Simulation summary

trigonal TiSnS4 (P-3m1, No. 164), fixed ZrSnS4 cell; LDA (VWN)+SOC; computed direct band gap: 0.345 eV
AuCu3-type YIn3; DFT-PBE (remark: doubtful); mean Fermi velocity ⟨vF⟩: 6.723 10⁵ m/s
InS, free-standing 2D crystal, uniaxial strain εyy = +1.5%, y in-plane and ⊥ shortest lattice vector; DFT (LDA); E_vac − E_CBM: 4.9 eV
hexagonal AlSb (P6_3/mmc, No. 194); DFT (r2SCAN); mass density: 5.287 g cm⁻³; average nearest-neighbor distance: 2.861 Å; cell parameter a: 4.135 Å; c: 6.308 Å; min. NN distance for Al: 2.861 Å; vs experiment: AlSb (sphalerite, F-43m): density 4.218 g/cm³
GeCO4 (F-43m); DFT-PBE; mass density: 2.659 g cm⁻³; average nearest-neighbor distance: 1.437 Å; cell parameter a: 7.187 Å; ⟨dNN⟩ (C site, 4-fold coordination): 1.378 Å
tetragonal Pb2TiSnO6 (P4/mmm, No. 123); DFT (r2SCAN); formation energy: -2.1 eV per atom
rhombohedral LiNO3 (R3m, No. 160); PBE+D3; formation energy: -1.1 eV per atom; vs experiment: LiNO3 (R-3c): formation enthalpy -483.1 kJ/mol, or -1.001 eV/atom (298 K)
C15 TaV2 (Fd-3m, No. 227); DFT-PBE; softest optical mode frequency at q = 0 (negative if unstable): 149.0 cm⁻¹
monoclinic HfGe2Si3N8 (C2, No. 5), (001)-plane biaxial strain: -1%; MACE-MPA-0 (machine-learned potential); energy relative to the unstrained structure: 2.397 meV per atom; avg. in-plane stress (+ = tension): -3.562 GPa
tetragonal ZnSnO2 (P4mm, No. 99); MACE-MPA-0 (machine-learned potential) (remark: doubtful: it includes the strain energy of another functional's geometry); formation energy: -1.2 eV per atom
cubic SnSi3Ge4 (P-43m, No. 215), (001)-plane biaxial strain: +1%; DFT-PBEsol; softest optical mode frequency at q = 0 (negative if unstable): 67.64 cm⁻¹
rhombohedral GeC (R-3m, No. 166); DFT-PBE; mean atomic volume: 13 Å³/atom
Mg3FeSi2O8 (Pmc21), +2% biaxial strain in the (001) plane; RPBE; magnetic moment per atom: 0.3 μ_B/atom
C11b MoGe2; DFT-PBEsol; mean atomic volume: 15 Å³/atom; vs experiment: MoGe2 (Pnma): volume 15.65 Å³/atom (diffraction)
cubic Ta2MoLi (Fm-3m, No. 225); DFT-PBEsol; softest optical mode frequency at q = 0 (negative if unstable): 106.0 cm⁻¹
GeBi3SbS7 (P3m1), -3% biaxial strain in the (0001) plane, other dimensions held; rev-vdW-DF2; effective mass of electrons: 0.21 m_e